Computed values

Task: estimate the r²SCAN result for FeCoRhZn (space group F-43m, No. 216).
Answer: volume 12.4 Å³/atom

Task: estimate the r²SCAN result for FePdF5 (space group Pnna, No. 52).
Answer: volume 12.7 Å³/atom

Q: What does r²SCAN give for MnPdPt (space group P4/mmm)?
A: The volume is 14.8 Å³/atom.

Task: estimate the r²SCAN result for AgBiO2 (space group C2/c, No. 15).
Answer: volume 19.1 Å³/atom

Task: estimate the r²SCAN result for NiAs-type vanadium monosulfide (without spin polarization).
Answer: volume 13.2 Å³/atom
Experimentally, VS (P63/mmc) has a volume of 14.21 Å³/atom (diffraction).

Q: What does r2SCAN+rVV10 give for CsHgOBr (space group Pnma, No. 62)?
A: The volume is 28.1 Å³/atom.

Q: What does r²SCAN give for LaAuSb (space group P6_3/mmc, No. 194)?
A: The volume is 27.2 Å³/atom.
Experimentally, LaAuSb (P63/mmc) has a volume of 26.13 Å³/atom (295 K, diffraction).

Task: estimate the HSE result for CsLuBiF7 (space group Cmcm, No. 63).
Answer: volume 18.5 Å³/atom

Task: estimate the r²SCAN result for NaBaOs2O6 (space group P4/mmm, No. 123).
Answer: volume 12.2 Å³/atom

Task: estimate the r²SCAN result for Ba8NiSi (space group P4/nmm, No. 129).
Answer: volume 53.4 Å³/atom

Q: What does r²SCAN give for CrCuAlSi (space group P4/nmm, No. 129)?
A: The volume is 12.4 Å³/atom.

Task: estimate the GGA-PBE result for Re4PdAl3 (space group P4/mmm, No. 123).
Answer: volume 14.4 Å³/atom

Q: What does r2SCAN+rVV10 give for LaBN2 (space group R-3c, No. 167)?
A: The volume is 12.9 Å³/atom.
Measurements on LaBN2 (P-1) find a volume of 12.64 Å³/atom (diffraction).

Q: What does r2SCAN+rVV10 give for pyrite-type manganese ditelluride (space group Pa-3, No. 205)?
A: The volume is 27.4 Å³/atom.
Measurements on it find a volume of 27.89 Å³/atom (diffraction).

Q: What does r2SCAN+rVV10 give for Tl5Te2Cl (space group I4/mcm)?
A: The volume is 32.0 Å³/atom.

Task: estimate the r²SCAN result for HoMgCu2Zn2 (space group Imm2).
Answer: volume 16.1 Å³/atom

Task: estimate the r²SCAN result for BaPb2WO6 (space group P2_1/m, No. 11).
Answer: volume 19.9 Å³/atom

Task: estimate the r²SCAN result for LuRu3SiB (space group P6/mmm).
Answer: volume 14.3 Å³/atom

Task: estimate the r2SCAN+U result for MnB2O4 (space group P2_1, No. 4).
Answer: volume 8.4 Å³/atom

Task: estimate the r²SCAN result for ZrReOs (space group Cmcm, No. 63).
Answer: volume 17.0 Å³/atom

Q: What does r²SCAN give for NaAl2 (space group Fd-3m, No. 227)?
A: The volume is 20.5 Å³/atom.

Task: estimate the GGA-PBE result for half-Heusler TbPtSb.
Answer: volume 24.3 Å³/atom

Q: What does r2SCAN+rVV10 give for SrPb2(PF6)F5 (space group P1)?
A: The volume is 14.3 Å³/atom.

Q: What does r2SCAN+rVV10 give for sodium antimony disulfide (NaSbS2) (space group P2_1/c, No. 14)?
A: The volume is 23.4 Å³/atom.
Measurements on NaSbS2 (P-1) find a volume of 23.95 Å³/atom (diffraction).

Task: estimate the r²SCAN result for KRh(CN)2 (space group Amm2, No. 38).
Answer: volume 16.7 Å³/atom

Q: What does HSE give for LiSrBO3 (space group C2/m, No. 12)?
A: The volume is 11.0 Å³/atom.
As measured, LiSrBO3 (P21/c) has a volume of 11.64 Å³/atom (diffraction).

Q: What does r2SCAN+U give for Li4Mo5F19 (space group C2/c, No. 15)?
A: The volume is 12.2 Å³/atom.

Q: What does r²SCAN give for Li5ReO6 (space group C2/m, No. 12)?
A: The volume is 8.5 Å³/atom.
In experiments on Li5ReO6 (C2/m), the volume is 8.70 Å³/atom (diffraction).

Q: What does r2SCAN+rVV10 give for Zn2BeMnTe4 (space group I-42m, No. 121)?
A: The volume is 27.3 Å³/atom.

Q: What does r²SCAN give for Ni3Sc2S6 (space group P-31m, No. 162)?
A: The volume is 17.1 Å³/atom.

Task: estimate the r²SCAN result for BaGd2Se4 (space group Fd-3m, No. 227).
Answer: volume 34.7 Å³/atom

Q: What does vdW-DF-cx give for β-magnesium dichloride?
A: The volume is 22.8 Å³/atom.
In experiments on MgCl2 (P-3m1), the volume is 22.68 Å³/atom (diffraction).